DFT results

formula	symmetry	case	functional	cell volume per atom [Å^3/atom]	observed
Cu<sub>2</sub>HgBr<sub>3</sub>I	P1, No. 1	-	r²SCAN	29	-
Tl<sub>3</sub>AsSe<sub>3</sub>	R3m, No. 160	under 0.5 GPa	r²SCAN	29	Tl3AsSe3 (R3m) at ambient pressure: volume 28.50 Å³/atom (diffraction)
Au<sub>4</sub>Se<sub>4</sub>Br<sub>3</sub>Cl	P1, No. 1	-	r²SCAN	29	-
CoNiAl<sub>2</sub>	P4/mmm, No. 123	-	r²SCAN	12	-
SrTiPt<sub>2</sub>Al	I-4m2, No. 119	-	GGA-PBEsol	20	-
Sc<sub>3</sub>Co<sub>2</sub>Ga	P4/mmm, No. 123	-2.4% uniaxial deformation along [001]	r²SCAN	17	-
TiNiGe	Pnma, No. 62	-2% uniaxial deformation along [010]	r²SCAN	14	-
Sc<sub>4</sub>InGaN<sub>6</sub>	C2/m, No. 12	-	PET-OMat-S (machine-learned potential)	12	-
L12 Pt3In	Pm-3m	+1.2% uniaxial strain along [001]	PET-OMat-S (machine-learned potential)	17	unstrained Pt3In (Pm-3m): volume 15.86 Å³/atom (diffraction)
Sc<sub>3</sub>CoAl<sub>3</sub>Si<sub>2</sub>	P-62m, No. 189	-	optB88-vdW	17	-
MgNbRh<sub>2</sub>	P4/mmm, No. 123	-	GGA-PBEsol	15	-
TiTa<sub>3</sub>V<sub>2</sub>N<sub>6</sub>	R32, No. 155	-	HSE03	10	-